Simulation summary

Crystal & Space group & Case & Theory & Result & expt. \\
\hline
Y2In3Ga3N8 & P3m1 & - & GGA-PBEsol & minimum optical phonon frequency ω_min at the Γ point (imaginary modes negative) 29.14 1/cm & - \\
GeSi5 & I-4m2 & - & GGA-PBEsol & minimum optical phonon frequency ω_min at the Γ point (imaginary modes negative) 107.9 1/cm; direction-averaged lattice contribution to the thermal conductivity at room temperature 53.79 W/(m·K); lattice thermal conductivity κ⊥ (normal to c) at room temperature 57.93 W/(m·K); mean κ_lat of the monoisotopic crystal at room temperature 58.78 W/(m·K) & - \\
CaFe2Al3 & P4/mmm, No. 123 & +3.38% shear strain between [110] and [001] & HSE & minimum optical phonon frequency ω_min at the Γ point (imaginary modes negative) 107.5 1/cm & - \\
In2Al2PAs3 & P-4m2, No. 115 & +2% biaxial strain in the (110) plane & GGA-PBEsol & minimum optical phonon frequency ω_min at the Γ point (imaginary modes negative) 54.99 1/cm & - \\
FeOCl-type ZrNBr & - & - & rev-vdW-DF2 & minimum optical phonon frequency ω_min at the Γ point (imaginary modes negative) 52.47 1/cm; direction-averaged lattice contribution to the thermal conductivity at room temperature 7.923 W/(m·K); mean κ_lat of the monoisotopic crystal at room temperature 8.033 W/(m·K) & - \\
IrNiCu & I4mm, No. 107 & - & PET-OMat-S (machine-learned potential) & minimum optical phonon frequency ω_min at the Γ point (imaginary modes negative) 133.7 1/cm & - \\
RbNaAuAs & Ama2, No. 40 & - & r²SCAN & minimum optical phonon frequency ω_min at the Γ point (imaginary modes negative) 40.71 1/cm; average electronic part of the relative permittivity 7.367; long-wavelength refractive index n∞ averaged over polarisation directions 2.714 & - \\
KNa2Sc3Se6 & Cm, No. 8 & - & GGA-PBEsol & minimum optical phonon frequency ω_min at the Γ point (imaginary modes negative) 97.03 1/cm; average electronic part of the relative permittivity 7.150; long-wavelength refractive index n∞ averaged over polarisation directions 2.674 & - \\
NaInGeO4 & I-4, No. 82 & - & SevenNet-l3i5 (machine-learned potential) & minimum optical phonon frequency ω_min at the Γ point (imaginary modes negative) 134.1 1/cm & - \\
CaNiC & P42/mmc, No. 131 & - & r²SCAN & minimum optical phonon frequency ω_min at the Γ point (imaginary modes negative) 76.42 1/cm & - \\
ZnTl2SnAs4 & I-42m, No. 121 & on the lattice of ZnTl2SnP4 & r²SCAN & minimum optical phonon frequency ω_min at the Γ point (imaginary modes negative) 23.04 1/cm & - \\
BiAuTe2 & R-3m, No. 166 & - & PET-OMat-S (machine-learned potential) & minimum optical phonon frequency ω_min at the Γ point (imaginary modes negative) 35.67 1/cm & - \\
In2PAs & R3m, No. 160 & +1% biaxial strain in the (0001) plane & PET-OMat-S (machine-learned potential) & minimum optical phonon frequency ω_min at the Γ point (imaginary modes negative) 37.30 1/cm & - \\
scrutinyite-type SnO2 & - & - & r²SCAN+D3(BJ)-ATM & minimum optical phonon frequency ω_min at the Γ point (imaginary modes negative) 144.7 1/cm; average electronic part of the relative permittivity 4.187; long-wavelength refractive index n∞ averaged over polarisation directions 2.046 & SnO2 (P42/mnm): electronic permittivity = 4.05 (average over crystal directions); SnO2 (cassiterite, P42/mnm): refractive index = 1.9968 (at 589 nm, anisotropic crystal) \\
Ba2MnZn2Sb2O2 & I4/mmm, No. 139 & - & GGA-PBEsol & minimum optical phonon frequency ω_min at the Γ point (imaginary modes negative) 46.87 1/cm & - \\
TaIrSi & F-43m & - & BEEF-vdW & minimum optical phonon frequency ω_min at the Γ point (imaginary modes negative) 194.0 1/cm & - \\
Hf2Cu2Si2AsP & P4mm & - & GGA-PBEsol & minimum optical phonon frequency ω_min at the Γ point (imaginary modes negative) 86.40 1/cm; ρab (phonon-limited, 300 K) 12.36 uOhm cm; c-axis electron-phonon resistivity at room temperature 41.95 uOhm cm; e-ph coupling constant 0.171; electronic mean free path at room temperature 19.21 nm & - \\
BaTa2F6 & P-31m, No. 162 & on the lattice of BaV2F6 & GGA-PBEsol & minimum optical phonon frequency ω_min at the Γ point (imaginary modes negative) -117.3 1/cm & - \\
ZnZrRuRh & F-43m, No. 216 & - & HSE & minimum optical phonon frequency ω_min at the Γ point (imaginary modes negative) 180.1 1/cm & - \\
Cs2AgTaSe4 & Fddd, No. 70 & -1% uniaxial strain along [010] & r²SCAN & minimum optical phonon frequency ω_min at the Γ point (imaginary modes negative) 13.00 1/cm & - \\
Ga7P2As3Sb2 & R3m, No. 160 & on the lattice of In7P2As3Sb2 & PET-MAD-S 1.6 (machine-learned potential) & minimum optical phonon frequency ω_min at the Γ point (imaginary modes negative) 32.53 1/cm & - \\
YRu2P2 & I4/mmm & +2.25% shear strain between [100] and [001] & GGA-PBEsol & minimum optical phonon frequency ω_min at the Γ point (imaginary modes negative) 115.1 1/cm & - \\
KBiTe2 & R3m, No. 160 & - & r²SCAN & minimum optical phonon frequency ω_min at the Γ point (imaginary modes negative) 58.34 1/cm; direction-averaged lattice contribution to the thermal conductivity at room temperature 1.253 W/(m·K); lattice thermal conductivity κ⊥ (normal to c) at room temperature 1.394 W/(m·K); mean κ_lat of the monoisotopic crystal at room temperature 1.259 W/(m·K) & - \\
CB4Cl6O & R3m, No. 160 & at 3 GPa & PET-OMat-S+D3(BJ) (machine-learned potential) & minimum optical phonon frequency ω_min at the Γ point (imaginary modes negative) 12.98 1/cm & - \\